Computed values

Task: estimate the GGA-PBE result for the cesium barium antimonide CsBaSb4 (Pm) ((100) plane strained biaxially by +1%).
Answer: calculated band gap 0.00 eV

Q: What does optB88-vdW give for a 2D sheet of tin platinum selenide SnPtSe4?
A: The calculated band gap is 0.86 eV.

Q: What does GGA-PBE give for a 2D sheet of molybdenum ditelluride?
A: The calculated band gap is 1.08 eV.

Task: estimate the GW (G0W0 from PBEsol) result for the indium gallium aluminum phosphide InGaAlP3 (P3m1) ((0001) plane strained biaxially by -2%).
Answer: calculated band gap 1.71 eV

Q: What does GGA-PBEsol give for LuPdIn (P-62m) (+1% biaxial strain in the (0001) plane)?
A: The calculated band gap is 0.00 eV.

Q: What does GW (G0W0 from LDA) give for hexagonal diamond silicon?
A: The calculated band gap is 1.02 eV.
Experiment gives it a band gap of 1.2 eV (4-layer polytype, optical transmission).

Q: What does WC give for Ta2Ir (I4/mcm)?
A: The calculated band gap is 0.00 eV.

Q: What does GGA-PBE give for quartz-type aluminum arsenate?
A: The calculated band gap is 3.87 eV.

Task: estimate the GGA-PBEsol result for the lanthanum lithium scandium oxide LaLi2ScO4 (C2/m) (at 10 GPa).
Answer: calculated band gap 3.19 eV

Task: estimate the LDA result for the cobalt nickel silicide CoNi4Si10 (I4/m) (at 2.5 GPa).
Answer: calculated band gap 0.00 eV

Task: estimate the GGA-PBEsol result for CdSnSbBi (R3m) (+1.5% biaxial strain in the (0001) plane, other dimensions held).
Answer: calculated band gap 0.00 eV

Q: What does HSE06@PBE give for ordered W0.5Mo0.5O3 (P4/n) (-2.25% [100] uniaxial strain, lateral dimensions fixed)?
A: The calculated band gap is 2.45 eV.

Q: What does AM05 give for In4O4SeS (P-6m2) ((0001) plane strained biaxially by -0.5%)?
A: The calculated band gap is 0.00 eV.

Q: What does GGA-PBEsol give for the tantalum niobium nitride Ta2NbN3 (Imm2) ((001) plane strained biaxially by +2.4%)?
A: The calculated band gap is 0.00 eV.

Q: What does GGA-PBEsol give for dihafnium sulfide (P63/mmc) ((0001) plane strained biaxially by -1.6%)?
A: The calculated band gap is 0.00 eV.

Q: What does GW (G0W0 from PBE) give for antimony trisulfide (R-3m)?
A: The calculated band gap is 0.40 eV.
Experiment gives Sb2S3 (Pnma) a band gap of 1.7 eV (0 K).

Task: estimate the r²SCAN result for ordered ZnSe0.2Te0.8 (Imm2) ((001) plane strained biaxially by +1.5%).
Answer: calculated band gap 1.57 eV

Task: estimate the HSE06@PBE result for CdB2HfO6 (R-3).
Answer: calculated band gap 5.76 eV

Q: What does LDA give for a 2D sheet of Ta3S5Te?
A: The calculated band gap is 0.00 eV.

Q: What does GFN1-xTB (tight binding) give for ordered MoS1.5Se0.5 (P-3m1) (ordered, space group P-3m1, 20% unlike pairs) (remark: doubtful: it relaxed to a cell whose proportions differ from the given one's by over 8%)?
A: The calculated band gap is 0.22 eV.
In experiments on MoS1.5Se0.5 (alloy, P63/mmc), the optical gap is 1.79 eV (1 layer, photoluminescence).

Q: What does GLLB-SC give for B1 rubidium fluoride (biaxially strained by -3% in the (110) plane, cell otherwise fixed)?
A: The calculated band gap is 11.28 eV.
In experiments on unstrained RbF (Fm-3m), the band gap is 10.4 eV.

Task: estimate the GGA-PBE result for Pb3Ge5 (Pm).
Answer: calculated band gap 0.00 eV

Q: What does GGA-PBE give for the Fe-Co compound Fe2Co (I4/mmm) (remark: not the ground state)?
A: The calculated band gap is 0.00 eV.

Task: estimate the PBE+D3 result for the cadmium tin magnesium oxide Cd2SnMgO4 (P4mm) (at 2.5 GPa).
Answer: calculated band gap 0.25 eV